Calculated properties

At the HSE03 level, BaSr2Ti3O9 [No. 123] (+1.6% biaxial strain parallel to (001), zero out-of-plane strain) shows a calculated bandgap of 2.8 eV. According to DFT-PBE, AgCuMn2As2 [No. 6] (uniaxially strained by -0.75% along [100]) has a calculated bandgap of 0.0 eV. According to DFT (LDA), trigonal K3NaCr2O8 (-3% [0001] uniaxial strain, lateral dimensions fixed) has a calculated bandgap of 2.9 eV. According to PBE+D3(BJ), InS [R3m] has a calculated bandgap of 0.8 eV. As measured, InS (β, orthorhombic, Pnnm) has a band gap of 2.07 eV (indirect). At the AM05 level, PdSi [No. 198] shows a calculated bandgap of 0.0 eV. Measurements on PdSi (B31, Pnma) find a band gap of 0 eV (a metal, no gap). At the DFT-HSE06 level, tetragonal AgInS2 shows a calculated bandgap of 1.0 eV. In experiments on it, the band gap is 1.87 eV (tetragonal chalcopyrite). At the DFT-PBEsol level, HfSnO4 [No. 166] (at 15 GPa) shows a calculated bandgap of 2.9 eV. At the DFT-r2SCAN level, LaBi2O4Cl [No. 123] (under +0.75% shear between [110] and [001]) shows a calculated bandgap of 1.7 eV. Experimentally, unstrained LaBi2O4Cl (P21/c) has a band gap of 2.79 eV (powder, optical absorption edge).